Relaxed structures from a DFT study of interstitial Fe in SiC (F-43m)

They can include metastable forms and reference structures, such as a clean host or a free molecule. Learned potentials proposed many of the starting structures, and made any amorphous part.

A periodic cell (C36FeSi36, charge +1, atomic moments summing to 0.9 μB), relaxed in r2SCAN with forces of up to 0.13 eV/Å left:
73
Lattice="0 -4.3567 8.7134 8.7134 0 4.3567 -4.3567 8.7134 0" pbc="T T T"
Si -0.035 0.062 0.056
C 1.103 1.11 1.104
C -1.088 3.261 1.091
Si 2.184 0.012 2.185
Si 0.009 2.185 2.182
Si -2.171 4.343 2.191
Si 2.16 4.327 2.169
Si 0.026 6.53 2.193
C -1.074 1.081 3.249
C 1.093 -1.08 3.254
C 3.276 1.089 3.267
C 1.092 3.258 3.263
C -1.082 5.444 3.263
C 3.235 5.418 3.27
C 1.102 7.625 3.272
Si 2.19 2.177 4.348
Si 0.023 4.361 4.339
Si -2.171 6.554 4.332
Si 0.003 -0.002 4.35
Si 4.364 0.003 4.354
Si 6.53 2.179 4.363
Si 4.359 4.354 4.355
Si 2.181 6.54 4.356
C 3.277 -1.092 5.433
C 1.102 1.077 5.428
C 5.448 1.088 5.447
C -1.047 3.282 5.418
C 3.268 3.267 5.44
C 1.098 5.445 5.438
C -3.272 5.475 5.412
C 3.268 7.623 5.448
C 5.437 5.422 5.475
Si 0.005 -2.178 6.531
Si 2.183 -0.014 6.521
Si 6.533 -0.002 6.532
Si 0.071 2.173 6.525
Si 4.35 2.174 6.526
Si 2.188 4.362 6.527
Si -2.125 4.509 6.482
Si 0.022 6.546 6.517
Si 4.356 6.539 6.542
Fe -2.416 2.293 6.69
C 1.1 -1.104 7.617
C 5.457 -1.096 7.611
C -1.031 1.051 7.634
C 3.261 1.08 7.61
C 1.092 3.275 7.615
C 5.44 3.262 7.619
C 3.271 5.443 7.619
C -1.053 5.484 7.63
C -3.23 3.447 7.737
Si 6.532 2.163 8.637
Si 2.185 -2.176 8.714
Si 6.536 -2.188 8.704
Si 0.02 -0.03 8.713
Si 4.342 -0.037 8.674
Si 2.16 2.167 8.688
Si 0.008 4.361 8.71
Si 4.36 4.355 8.706
Si -2.111 2.109 8.863
C 5.438 1.01 9.721
C 5.451 -3.268 9.801
C 3.269 -1.095 9.799
C 7.634 -1.103 9.791
C 1.091 1.08 9.796
C -1.06 3.279 9.835
C 3.239 3.269 9.776
Si 4.19 2.042 10.762
Si 4.355 -2.186 10.886
Si 6.529 -0.079 10.881
Si 2.175 4.359 10.894
C 7.618 -3.259 11.976
C 5.44 -1.098 11.984

A periodic cell (C36FeSi36, charge +1, atomic moments summing to 0.9 μB), relaxed in r2SCAN with forces of up to 0.13 eV/Å left:
73
Lattice="0 -4.3567 8.7134 8.7134 0 4.3567 -4.3567 8.7134 0" pbc="T T T"
C 1.094 1.072 1.073
C -1.087 3.236 1.083
Si 2.18 -0.006 2.168
Si 0.008 2.156 2.16
Si -2.171 4.333 2.164
Si 0.019 6.519 2.169
C 1.089 -1.099 3.242
C -1.08 1.055 3.231
C 1.093 3.241 3.243
C -1.087 5.43 3.242
C 3.272 1.073 3.25
C 3.247 5.413 3.261
C 1.098 7.61 3.254
Si -0.001 -0.019 4.337
Si 4.358 -0.016 4.337
Si 2.189 2.162 4.329
Si 6.535 2.157 4.348
Si 4.359 4.339 4.34
Si 0.03 4.355 4.313
Si -2.175 6.533 4.321
Si 2.175 6.523 4.344
Si 8.695 -0.002 4.362
C 3.272 -1.112 5.421
C 1.107 1.056 5.411
C 5.443 1.069 5.429
C -1.044 3.329 5.417
C 3.264 3.252 5.423
C 1.094 5.431 5.431
C 5.434 5.416 5.448
C -3.287 5.465 5.404
C 3.265 7.601 5.43
Si -0.007 -2.189 6.523
Si 2.183 -0.036 6.513
Si 6.529 -0.028 6.506
Si 0.109 2.124 6.54
Fe -2.191 2.199 6.499
Si 4.343 2.155 6.504
Si 2.188 4.347 6.513
Si -2.171 4.496 6.503
Si 0.01 6.525 6.509
Si 4.352 6.523 6.525
C 1.096 -1.12 7.61
C 5.449 -1.109 7.599
C 3.256 1.065 7.596
C -3.286 3.3 7.64
C 1.103 3.263 7.609
C 5.432 3.255 7.593
C 3.268 5.43 7.603
C -1.07 5.461 7.625
C -1.025 1.034 7.678
Si 6.497 2.115 8.586
Si 2.179 -2.194 8.709
Si 6.532 -2.202 8.687
Si 4.327 -0.052 8.67
Si 0.022 -0.05 8.719
Si 2.172 2.153 8.689
Si 0.005 4.346 8.698
Si 4.353 4.347 8.692
Si -2.138 2.13 8.82
C 5.376 1.016 9.732
C 5.445 -3.279 9.783
C 3.263 -1.113 9.79
C 7.627 -1.114 9.774
C 1.098 1.067 9.79
C -1.069 3.267 9.809
C 3.241 3.268 9.767
Si 4.226 2.134 10.836
Si 4.353 -2.2 10.873
Si 6.536 -0.093 10.865
Si 2.174 -0.033 10.873
Si 2.17 4.353 10.878
C 7.622 -3.281 11.965
C 5.444 -1.111 11.97

A periodic cell (C36FeSi36, charge +3, net moment 1 μB), relaxed in HSE06 with forces of up to 0.16 eV/Å left:
73
Lattice="0 -4.3567 8.7134 8.7134 0 4.3567 -4.3567 8.7134 0" pbc="T T T"
C 1.098 1.072 1.067
C -1.097 3.251 1.069
Si 0.011 2.163 2.145
Si 2.178 -0.001 2.177
Si -2.173 4.343 2.16
Si 0.019 6.521 2.178
C 1.09 -1.099 3.247
C -1.072 1.054 3.221
C 3.271 1.072 3.249
C 1.083 3.243 3.248
C -1.092 5.428 3.249
C 3.242 5.412 3.266
C 1.095 7.608 3.256
Si 0.008 -0.022 4.333
Si 4.359 -0.017 4.336
Si 2.197 2.165 4.321
Si 4.353 4.337 4.344
Si 0.032 4.368 4.308
Si -2.17 6.538 4.327
Si 8.682 0.008 4.369
Si 6.533 2.143 4.354
Si 2.166 6.524 4.351
C 3.277 -1.11 5.425
C 1.12 1.055 5.409
C 5.443 1.066 5.432
C -1.077 3.269 5.424
C 3.263 3.252 5.419
C 1.088 5.423 5.438
C 5.429 5.421 5.45
C -3.277 5.453 5.41
C 3.269 7.599 5.43
Si 0 -2.2 6.526
Si 2.198 -0.036 6.513
Si 6.528 -0.03 6.501
Fe -2.169 2.148 6.505
Si 0.177 2.16 6.511
Si 4.342 2.157 6.494
Si 2.201 4.352 6.512
Si -2.175 4.503 6.518
Si 0.013 6.53 6.51
Si 4.348 6.527 6.537
C 1.089 -1.104 7.601
C 5.454 -1.104 7.609
C -1.078 1.062 7.624
C 3.269 1.074 7.605
C -3.28 3.274 7.627
C 1.115 3.267 7.615
C 5.425 3.262 7.579
C 3.272 5.429 7.608
C -1.071 5.457 7.622
Si 6.519 2.144 8.516
Si 2.175 -2.187 8.704
Si 6.528 -2.215 8.684
Si 4.322 -0.054 8.662
Si 0.032 -0.048 8.727
Si 2.18 2.155 8.695
Si 0.006 4.345 8.701
Si 4.352 4.347 8.692
Si -2.177 2.169 8.862
C 5.44 -3.284 9.781
C 3.265 -1.103 9.791
C 7.636 -1.131 9.765
C 1.088 1.075 9.783
C 5.421 1.072 9.766
C -1.072 3.268 9.813
C 3.243 3.27 9.773
Si 4.343 -2.214 10.867
Si 6.54 -0.196 10.879
Si 2.166 -0.028 10.872
Si 4.188 2.159 10.87
Si 2.159 4.353 10.879
C 7.621 -3.286 11.961
C 5.428 -1.135 11.977

A periodic cell (C36FeSi36, charge +2), relaxed in DD-RSH-CAM:
73
Lattice="0 -4.3567 8.7134 8.7134 0 4.3567 -4.3567 8.7134 0" pbc="T T T"
Si -0.003 0.007 0.002
C 1.089 1.085 1.093
C -1.091 3.265 1.085
Si 2.204 -0.005 2.147
Si -2.172 4.382 2.143
Si 0.012 2.188 2.178
Si 0.009 6.532 2.176
C 1.153 -1.156 3.203
C -1.089 1.086 3.295
C 3.252 1.072 3.273
C 1.093 3.267 3.256
C -1.079 5.427 3.261
C 3.268 5.446 3.26
C 1.088 7.624 3.265
Si 0.124 -0.124 4.233
Si 2.164 2.183 4.338
Si 0.018 4.347 4.341
Si 4.356 -0.01 4.358
Si 6.539 2.146 4.386
Si 4.321 4.357 4.371
Si -2.146 6.504 4.359
Si 2.174 6.539 4.351
C 3.261 -1.091 5.444
Fe -1.089 1.088 5.445
C 1.057 1.086 5.446
C -1.088 3.235 5.445
C 3.235 3.265 5.445
C -3.266 5.446 5.442
C 1.084 5.443 5.442
C 5.447 5.445 5.412
C 3.266 7.629 5.446
C 5.441 1.077 5.462
Si 0.012 -2.176 6.549
Si 2.176 -0.015 6.546
Si 6.522 -0.018 6.543
Si 4.323 2.172 6.507
Si -2.188 4.355 6.546
Si 2.194 4.392 6.533
Si -0.007 6.531 6.531
Si 4.356 6.519 6.498
Si 0.125 2.3 6.657
C 1.094 -1.096 7.628
C 5.437 -1.096 7.622
C -1.086 1.088 7.591
C 3.265 1.09 7.625
C -3.269 3.275 7.627
C 5.381 3.331 7.557
C -1.087 5.439 7.623
C 3.269 5.476 7.623
C 1.154 3.33 7.686
Si 6.411 2.301 8.589
Si 2.183 -2.183 8.715
Si 6.518 -2.165 8.707
Si 0.015 -0.012 8.709
Si 4.358 -0.013 8.702
Si -2.183 2.195 8.698
Si 2.209 2.175 8.744
Si 0.005 4.386 8.738
Si 4.331 4.389 8.717
C 5.453 -3.255 9.818
C 3.274 -1.09 9.803
C 7.625 -1.058 9.803
C 1.09 1.089 9.794
C 5.475 1.088 9.801
C -1.073 3.258 9.785
C 3.285 3.271 9.811
Si 4.328 -2.204 10.895
Si 2.182 0.003 10.883
Si 4.365 2.192 10.907
Si 2.181 4.357 10.9
Si 6.412 -0.124 11.014
C 7.623 -3.262 11.98
C 5.383 -1.154 12.045

A periodic cell (C36FeSi36, charge +1, net moment 1 μB), relaxed in DD-RSH-CAM with forces of up to 0.13 eV/Å left:
73
Lattice="0 -4.3567 8.7134 8.7134 0 4.3567 -4.3567 8.7134 0" pbc="T T T"
C 1.151 1.03 1.036
C -1.088 3.26 1.067
Si 0.123 2.087 2.07
Si -2.295 4.44 2.07
Si 2.213 -0.031 2.181
Si 0.014 6.512 2.174
C 1.095 -1.091 3.268
C -1.083 1.114 3.272
C 3.274 1.076 3.267
Fe -1.084 3.265 3.269
C 1.131 3.262 3.27
C -1.085 5.414 3.27
C 3.25 5.448 3.271
C 1.088 7.614 3.269
Si 4.332 4.349 4.336
Si 0.01 0.007 4.366
Si 4.36 -0.009 4.358
Si 2.195 2.166 4.363
Si 6.53 2.163 4.355
Si -2.178 6.523 4.363
Si 2.198 6.562 4.361
Si 0.125 4.439 4.47
C 3.273 -1.099 5.446
C 1.098 1.087 5.448
C 5.441 1.086 5.447
C 3.27 3.267 5.449
C -3.264 5.443 5.449
C 5.391 5.498 5.393
C 3.271 7.651 5.449
C -1.08 3.265 5.468
C 1.151 5.497 5.504
Si 0.003 -2.18 6.535
Si 2.182 -0.007 6.532
Si 6.53 0.02 6.537
Si 0.015 2.17 6.543
Si 4.347 2.166 6.534
Si -2.174 4.366 6.535
Si 4.338 6.563 6.543
Si 4.368 -2.155 6.557
Si 2.21 4.352 6.566
C 1.097 -1.099 7.621
C 5.455 -1.076 7.638
C -1.088 1.084 7.623
C 3.267 1.078 7.627
C -3.265 3.265 7.604
C 1.101 3.264 7.629
C 5.409 3.263 7.628
C -1.067 5.441 7.616
C 3.279 5.455 7.637
Si 2.207 -2.183 8.689
Si 6.539 -2.174 8.722
Si 0.009 -0.004 8.705
Si 4.337 -0.021 8.716
Si -2.171 2.195 8.688
Si 2.182 2.17 8.716
Si 0.013 4.351 8.716
Si 4.352 4.362 8.728
Si 6.422 2.088 8.826
C 5.451 -3.271 9.803
C 3.265 -1.106 9.802
C 7.628 -1.086 9.805
C 1.094 1.075 9.797
C -1.073 3.245 9.799
C 3.264 3.262 9.806
C 5.394 1.034 9.861
Si 4.359 -2.191 10.891
Si 2.186 -0.002 10.881
Si 6.539 -0.028 10.918
Si 4.332 2.18 10.911
Si 2.175 4.351 10.892
C 7.626 -3.273 11.978
C 5.439 -1.104 11.99
Si 4.36 4.342 13.044

A periodic cell (C36FeSi36, net moment 2 μB), relaxed in DD-RSH-CAM with forces of up to 0.15 eV/Å left:
73
Lattice="0 -4.3567 8.7134 8.7134 0 4.3567 -4.3567 8.7134 0" pbc="T T T"
C 1.089 1.093 1.093
C -1.084 3.255 1.101
Si 2.178 0.015 2.184
Si 0.007 2.175 2.181
Si -2.168 4.351 2.185
Si 0.019 6.537 2.182
C -1.082 1.074 3.248
C 1.088 -1.081 3.259
C 3.272 1.09 3.267
C 1.099 3.263 3.256
C 3.248 5.431 3.279
C -1.081 5.454 3.255
C 1.099 7.629 3.269
Si 2.187 2.18 4.347
Si 0.026 4.373 4.333
Si -2.172 6.549 4.336
Si -0.006 0.003 4.355
Si 4.36 0.002 4.355
Si 8.691 0.025 4.379
Si 6.535 2.178 4.366
Si 4.36 4.359 4.356
Si 2.181 6.543 4.362
C 3.273 -1.094 5.437
C 1.106 1.073 5.426
C 5.445 1.086 5.447
C -1.031 3.322 5.388
C 3.268 3.268 5.44
C 1.1 5.449 5.435
C -3.281 5.477 5.419
C 3.265 7.623 5.45
C 5.434 5.429 5.473
Si -0.004 -2.174 6.536
Si 2.18 -0.013 6.527
Si 6.529 -0.007 6.531
Si 0.085 2.165 6.526
Si 4.348 2.172 6.527
Si 2.184 4.363 6.525
Si -2.151 4.503 6.503
Si 0.014 6.536 6.518
Si 4.35 6.54 6.542
Fe -2.221 2.224 6.581
C 1.1 -1.107 7.624
C 5.444 -1.101 7.609
C 3.254 1.081 7.607
C 1.098 3.275 7.624
C 5.437 3.268 7.614
C 3.267 5.443 7.619
C -1.065 5.472 7.632
C -1.017 1.025 7.683
C -3.314 3.334 7.675
Si 6.528 2.156 8.634
Si 2.181 -2.185 8.722
Si 6.531 -2.185 8.702
Si 0.026 -0.025 8.735
Si 4.334 -0.027 8.685
Si 2.174 2.168 8.704
Si 0.006 4.363 8.71
Si 4.357 4.359 8.708
Si -2.144 2.147 8.846
C 5.379 1.018 9.728
C 5.446 -3.265 9.799
C 3.261 -1.102 9.798
C 7.627 -1.103 9.789
C 1.104 1.084 9.81
C -1.068 3.286 9.826
C 3.245 3.28 9.784
Si 4.352 -2.183 10.885
Si 6.533 -0.07 10.88
Si 2.183 -0.013 10.886
Si 4.24 2.143 10.854
Si 2.174 4.37 10.891
C 7.618 -3.258 11.981
C 5.439 -1.099 11.987

A periodic cell (C36FeSi36, charge -1, net moment 1 μB), relaxed in DD-RSH-CAM with forces of up to 0.13 eV/Å left:
73
Lattice="0 -4.3567 8.7134 8.7134 0 4.3567 -4.3567 8.7134 0" pbc="T T T"
Si -0.017 0.024 0.024
C 1.087 1.095 1.098
C -1.085 3.262 1.099
Si 2.176 0.011 2.179
Si 0.007 2.178 2.182
Si -2.174 4.359 2.178
Si 0.022 6.54 2.176
C -1.083 1.073 3.248
C 1.088 -1.083 3.26
C 3.271 1.088 3.265
C 1.098 3.265 3.257
C 3.254 5.438 3.276
C -1.079 5.456 3.253
C 1.098 7.63 3.27
Si 2.185 2.18 4.345
Si 0.025 4.372 4.337
Si -2.177 6.541 4.339
Si -0.005 0 4.357
Si 4.36 0 4.356
Si 6.528 2.179 4.371
Si 4.366 4.367 4.356
Si 2.182 6.544 4.361
C 3.274 -1.102 5.436
C 1.115 1.066 5.422
C -1.006 3.309 5.399
C 3.265 3.269 5.435
C -3.278 5.469 5.425
C 1.101 5.45 5.434
C 5.44 1.084 5.451
C 5.438 5.437 5.466
C 3.26 7.625 5.453
Si -0.004 -2.178 6.537
Si 2.177 -0.02 6.523
Si 6.523 -0.009 6.534
Fe -2.194 2.202 6.528
Si 0.118 2.172 6.528
Si 4.345 2.175 6.526
Si 2.188 4.367 6.526
Si -2.188 4.47 6.534
Si 0.013 6.529 6.52
Si 4.352 6.539 6.541
C 1.094 -1.106 7.623
C 5.44 -1.106 7.608
C 3.252 1.078 7.605
C 1.113 3.281 7.631
C 5.432 3.275 7.601
C 3.27 5.443 7.624
C -1.068 5.468 7.631
C -1.018 1.041 7.671
C -3.295 3.341 7.712
Si 6.509 2.162 8.624
Si 2.175 -2.187 8.72
Si 6.527 -2.186 8.705
Si 0.022 -0.013 8.727
Si 4.336 -0.031 8.684
Si 2.18 2.171 8.711
Si 0.009 4.36 8.709
Si 4.364 4.354 8.716
Si -2.184 2.187 8.815
C 5.375 1.008 9.725
C 5.442 -3.264 9.8
C 3.258 -1.102 9.798
C 7.626 -1.105 9.789
C 1.104 1.084 9.808
C -1.066 3.285 9.822
C 3.251 3.279 9.796
Si 4.353 -2.182 10.886
Si 6.516 -0.08 10.885
Si 2.183 -0.007 10.887
Si 4.281 2.156 10.864
Si 2.172 4.372 10.891
C 7.61 -3.256 11.986
C 5.43 -1.107 11.995

A periodic cell (C36FeSi36, charge -2), relaxed in DD-RSH-CAM:
73
Lattice="0 -4.3567 8.7134 8.7134 0 4.3567 -4.3567 8.7134 0" pbc="T T T"
C 1.096 1.088 1.09
C -1.074 3.25 1.096
Si 2.186 -0.003 2.168
Si 0.013 2.167 2.179
Si -2.168 4.349 2.169
Si 0.02 6.53 2.16
C -1.076 1.066 3.247
C 1.105 3.258 3.249
C -1.073 5.45 3.239
C 1.096 -1.095 3.252
C 3.277 1.078 3.259
C 3.267 5.429 3.267
C 1.105 7.619 3.259
Si 4.366 -0.009 4.348
Si 2.185 2.171 4.343
Si 0.015 4.356 4.336
Si 4.374 4.359 4.341
Si -2.171 6.525 4.335
Si -0.003 -0.005 4.354
Si 6.541 2.176 4.359
Si 2.195 6.53 4.35
C 3.279 -1.109 5.429
C 1.106 1.067 5.423
C 5.449 1.076 5.444
C -1.018 3.319 5.366
C 3.272 3.259 5.429
C -3.267 5.448 5.423
C 1.107 5.445 5.427
C 5.446 5.431 5.449
C 3.268 7.618 5.442
Si 0.008 -2.188 6.526
Si 2.179 -0.021 6.519
Si 6.54 -0.015 6.531
Fe -2.168 2.17 6.525
Si 0.043 2.167 6.522
Si 4.355 2.171 6.526
Si -2.168 4.391 6.522
Si 2.188 4.352 6.522
Si 0.012 6.516 6.519
Si 4.359 6.528 6.528
C 1.105 -1.116 7.619
C 5.446 -1.108 7.605
C 3.261 1.07 7.6
C 1.109 3.264 7.619
C 5.441 3.266 7.602
C -1.067 5.443 7.62
C 3.273 5.435 7.614
C -1.016 1.013 7.682
C -3.32 3.322 7.679
Si 0.004 -4.353 8.712
Si 2.19 -2.201 8.707
Si 6.54 -2.187 8.698
Si 0.017 -0.017 8.712
Si 4.36 -0.014 8.697
Si -2.167 2.171 8.745
Si 2.189 2.166 8.701
Si 6.541 2.17 8.661
Si 0.006 4.343 8.694
Si 4.37 4.343 8.709
C 5.388 1.018 9.73
C 5.452 -3.272 9.791
C 3.273 -1.109 9.787
C 7.637 -1.112 9.783
C 1.116 1.074 9.802
C -1.067 3.272 9.804
C 3.264 3.27 9.787
Si 4.363 -2.186 10.88
Si 2.199 -0.014 10.883
Si 6.541 -0.048 10.882
Si 4.33 2.174 10.883
Si 2.189 4.361 10.883
C 7.621 -3.26 11.979
C 5.442 -1.112 11.984

A periodic cell (C36FeSi36, charge +1, net moment 1 μB), relaxed in DD-RSH-CAM with forces of up to 0.17 eV/Å left:
73
Lattice="0 -4.3567 8.7134 8.7134 0 4.3567 -4.3567 8.7134 0" pbc="T T T"
C 1.089 1.081 1.086
C -1.091 3.263 1.085
Si -2.173 4.375 2.15
Si 2.203 -0.002 2.15
Si 0.005 2.176 2.174
Si 2.176 4.351 2.179
Si 0.008 6.532 2.175
C 1.148 -1.146 3.212
C -1.092 1.083 3.262
C 3.263 1.074 3.264
C 1.089 3.257 3.263
C -1.077 5.428 3.26
C 3.256 5.443 3.27
C 1.089 7.622 3.265
Si 0.126 -0.091 4.255
Si 2.187 2.181 4.343
Si 4.356 -0.011 4.354
Si 8.709 -0.001 4.356
Si 6.535 2.153 4.38
Si 0.009 4.34 4.351
Si 4.33 4.363 4.371
Si -2.148 6.506 4.359
Si 2.171 6.534 4.356
C 3.273 -1.102 5.444
Fe -1.089 1.088 5.445
C 1.141 1.085 5.444
C -1.089 3.243 5.444
C 3.252 3.273 5.445
C -3.266 5.447 5.444
C 1.086 5.44 5.446
C 5.446 5.446 5.423
C 3.263 7.624 5.445
C 5.435 1.078 5.453
Si 0.004 -2.17 6.54
Si 2.193 -0.014 6.54
Si 6.524 -0.011 6.537
Si 4.328 2.173 6.514
Si -2.183 4.348 6.539
Si 2.195 4.384 6.534
Si -0.001 6.527 6.535
Si 4.357 6.524 6.507
Si 0.127 2.264 6.635
C 1.094 -1.093 7.624
C 5.436 -1.091 7.625
C -1.085 1.089 7.625
C 3.264 1.09 7.625
C -3.272 3.268 7.622
C 5.388 3.323 7.569
C -1.089 5.438 7.623
C 3.267 5.472 7.622
C 1.146 3.322 7.677
Si 6.407 2.265 8.613
Si 2.176 -2.186 8.711
Si 6.526 -2.16 8.71
Si 0.01 -0.006 8.712
Si 4.338 -0.011 8.709
Si -2.18 2.188 8.702
Si 2.203 2.176 8.74
Si 0.004 4.38 8.732
Si 4.333 4.387 8.719
C 5.45 -3.254 9.81
C 3.259 -1.098 9.804
C 7.623 -1.068 9.803
C 1.094 1.086 9.801
C 5.39 1.087 9.805
C -1.076 3.262 9.789
C 3.271 3.281 9.811
Si 4.332 -2.199 10.889
Si 4.34 2.187 10.905
Si 2.176 4.364 10.897
Si 6.41 -0.09 10.992
C 7.623 -3.263 11.981
C 5.388 -1.143 12.034

A periodic cell (C36FeSi36, charge +3, net moment 1 μB), relaxed in DD-RSH-CAM with forces of up to 0.16 eV/Å left:
73
Lattice="0 -4.3567 8.7134 8.7134 0 4.3567 -4.3567 8.7134 0" pbc="T T T"
C 1.099 1.073 1.067
C -1.096 3.25 1.07
Si 0.012 2.163 2.146
Si 2.178 0 2.178
Si -2.173 4.343 2.161
Si 0.021 6.522 2.178
C 1.089 -1.097 3.247
C -1.072 1.052 3.217
C 1.084 3.243 3.247
C -1.091 5.429 3.248
C 3.27 1.071 3.25
C 3.238 5.41 3.267
C 1.097 7.608 3.257
Si 0.006 -0.021 4.334
Si 4.359 -0.017 4.336
Si 2.197 2.166 4.319
Si 4.353 4.337 4.344
Si 0.033 4.369 4.307
Si -2.17 6.539 4.325
Si 8.682 0.011 4.371
Si 6.532 2.141 4.357
Si 2.167 6.525 4.353
C 3.278 -1.111 5.424
C 1.124 1.054 5.408
C 5.442 1.064 5.433
C -1.073 3.27 5.414
C 3.262 3.253 5.417
C 1.089 5.423 5.437
C -3.278 5.455 5.407
C 3.27 7.599 5.43
C 5.427 5.42 5.454
Si 0.001 -2.2 6.526
Si 2.199 -0.037 6.513
Si 6.529 -0.032 6.501
Fe -2.172 2.153 6.509
Si 0.186 2.16 6.513
Si 4.34 2.157 6.492
Si 2.202 4.354 6.512
Si -2.173 4.514 6.517
Si 0.015 6.531 6.509
Si 4.347 6.527 6.538
C 1.09 -1.106 7.601
C 5.455 -1.106 7.608
C -1.073 1.058 7.626
C 3.268 1.074 7.604
C -3.283 3.277 7.63
C 1.118 3.269 7.616
C 5.422 3.262 7.575
C 3.272 5.428 7.609
C -1.068 5.46 7.623
Si 6.519 2.147 8.505
Si 2.177 -2.186 8.705
Si 6.528 -2.217 8.683
Si 0.032 -0.05 8.727
Si 4.322 -0.054 8.661
Si 2.18 2.155 8.694
Si 0.006 4.345 8.701
Si 4.352 4.346 8.691
Si -2.178 2.17 8.875
C 5.438 -3.283 9.781
C 3.265 -1.103 9.791
C 7.637 -1.135 9.765
C 1.089 1.074 9.783
C 5.422 1.066 9.764
C -1.07 3.27 9.816
C 3.24 3.271 9.772
Si 4.341 -2.214 10.868
Si 6.539 -0.209 10.882
Si 2.165 -0.03 10.872
Si 4.176 2.161 10.872
Si 2.157 4.355 10.879
C 7.62 -3.286 11.961
C 5.426 -1.139 11.981

A periodic cell (C36FeSi36, charge +1, net moment 1 μB), relaxed in HSE06 with forces of up to 0.15 eV/Å left:
73
Lattice="0 -4.3567 8.7134 8.7134 0 4.3567 -4.3567 8.7134 0" pbc="T T T"
C 1.095 1.079 1.089
C -1.076 3.264 1.096
Si 2.188 0.022 2.201
Si 0.006 2.169 2.179
Si -2.162 4.347 2.185
Si 2.17 4.346 2.178
Si 0.032 6.53 2.209
C 1.11 -1.096 3.259
C -1.083 1.08 3.264
C 3.278 1.103 3.28
C 1.091 3.257 3.271
C -1.076 5.44 3.272
C 3.236 5.441 3.271
C 1.101 7.634 3.28
Si 0.028 -0.003 4.33
Si 4.361 0.004 4.366
Si -2.167 2.175 4.351
Si 2.158 2.155 4.359
Si 6.55 2.187 4.371
Si 0.007 4.349 4.359
Si -2.163 6.529 4.356
Si 2.173 6.538 4.37
Si 4.354 8.698 4.368
Si 4.242 4.26 4.472
C 3.271 -1.092 5.447
C 1.086 1.071 5.446
C 5.45 1.093 5.449
C -1.08 3.253 5.44
C -3.252 5.425 5.442
C 3.267 7.618 5.45
C 3.212 3.21 5.506
C 1.085 5.441 5.451
C 5.458 5.444 5.463
Si 0.033 -2.209 6.54
Si 2.179 -0.012 6.535
Si 6.537 -0.003 6.537
Si 0.007 2.176 6.527
Si -2.16 4.335 6.525
Si -0.003 6.532 6.534
Si 4.36 6.543 6.533
Si 4.361 2.152 6.562
Si 2.154 4.361 6.554
C 1.095 -1.102 7.624
C 5.446 -1.092 7.623
C -1.052 1.082 7.627
C 3.26 1.076 7.632
C -3.262 3.237 7.624
C 1.073 3.27 7.627
C 5.449 3.261 7.623
C -1.09 5.438 7.624
C 3.27 5.444 7.606
Si 2.181 -2.188 8.714
Si 6.537 -2.192 8.687
Si 0.015 -0.013 8.719
Si 4.348 -0.015 8.712
Si 2.151 2.17 8.694
Si 0.019 4.383 8.716
Si 4.366 4.372 8.686
Si -2.051 2.268 8.828
C 7.689 -1.151 9.746
C 3.211 3.322 9.746
C 5.449 -3.242 9.806
C 3.259 -1.091 9.803
C 1.09 1.087 9.807
C 5.447 1.08 9.784
C -1.025 3.322 9.863
Si 6.659 -0.099 10.781
Si 4.238 2.268 10.78
Si 4.348 -2.158 10.888
Si 2.16 4.384 10.9
C 7.631 -3.27 11.984
C 5.451 -1.067 11.987
Fe 5.451 1.087 11.982
